Calculated properties

At the GGA-PBEsol level, bcc Li shows a volume of 20 Å³/atom. As measured, Li (Im-3m) has a volume of 21.61 Å³/atom (293 K, diffraction).

At the GGA-PBEsol level, ilmenite TiFeO3 (R-3) shows a volume of 10 Å³/atom. As measured, it has a volume of 10.53 Å³/atom (diffraction).

According to PET-OMat-S (machine-learned potential), In7PAs6 (R3, rhombohedral) has a volume of 29 Å³/atom.

According to PBE+U, CrZn3Fe8O16 (C222) has a volume of 11 Å³/atom.

According to CHGNet 0.3.0 (machine-learned potential), wurtzite ZnO (P63mc) has a volume of 12 Å³/atom. Measurements on it find a volume of 11.80 Å³/atom (diffraction).

According to GFN1-xTB (tight binding), ordered MoS0.5Se1.5 (Imm2, orthorhombic) ((010)-plane biaxial strain: -1%) (remark: doubtful: it relaxed to a cell whose proportions differ from the given one's by over 8%) has a volume of 19 Å³/atom.

At the GGA-PBEsol level, MnNi3Al2 (I4/mmm, tetragonal) (I4/mmm-type order, 67% pairs of dissimilar atoms) shows a volume of 12 Å³/atom.

At the PET-OMat-S+D3(BJ) (machine-learned potential) level, La2LuAl3O9 (Cmmm, orthorhombic) (pressure: 6 GPa) shows a volume of 10 Å³/atom.

At the GGA-PBEsol level, L12 FeNi3 ((001)-plane biaxial strain: +1%) shows a volume of 11 Å³/atom. In the lab, unstrained FeNi3 (Pm-3m) shows a volume of 11.14 Å³/atom (diffraction).

At the PET-OMat-S (machine-learned potential) level, MnFe3 (R-3m, rhombohedral) ((11-20)-plane biaxial strain: -1%) shows a volume of 11 Å³/atom.

At the SevenNet-l3i5+D3(BJ) (machine-learned potential) level, ordered GaTe0.25Se0.75 (P3m1, trigonal) shows a volume of 26 Å³/atom.

At the PBE+D3(BJ) level, ZrSe2 (P-3m1, trigonal) shows a volume of 24 Å³/atom.

According to GGA-PBE, ordered In0.25Al0.75P (P3m1, trigonal) ((11-20)-plane biaxial strain: +1%) has a volume of 22 Å³/atom.

At the GGA-PBEsol level, ordered Cd0.5Zn0.5O (P3m1, trigonal) (ε_[0001] = -1%, uniaxial) shows a volume of 14 Å³/atom.

At the SevenNet-0 (machine-learned potential) level, ordered In1.5Al0.5O3 (Cm, monoclinic) (remark: doubtful: it relaxed to a cell whose proportions differ from the given one's by over 8%) shows a volume of 13 Å³/atom.

According to rev-vdW-DF2, MnBi2Se2Te2 (R3m, rhombohedral) has a volume of 29 Å³/atom.

At the EAM (force field) level, B2 TiAl shows a volume of 18 Å³/atom.

According to PET-OMat-S (machine-learned potential), AlC2N (Pmm2, orthorhombic) has a volume of 8 Å³/atom.

According to rSCAN, Ag2Ni3Sn2 (C2/m, monoclinic) has a volume of 17 Å³/atom.

At the GGA-PBEsol level, InScGaAlO6 (R3, rhombohedral) shows a volume of 11 Å³/atom.

According to vdW-DF2, LiInO2 (P4/mmm) (at 5 GPa) has a volume of 11 Å³/atom.

At the PET-OMat-S (machine-learned potential) level, RhPt (R-3m, rhombohedral) shows a volume of 15 Å³/atom.

At the GFN1-xTB (tight binding) level, Ga6AlP2As5 (R3m, rhombohedral) (ε_[0001] = -2%, uniaxial) shows a volume of 23 Å³/atom.

At the r2SCAN+D3(BJ) level, ScOBiS2 (P4/nmm, tetragonal) shows a volume of 20 Å³/atom.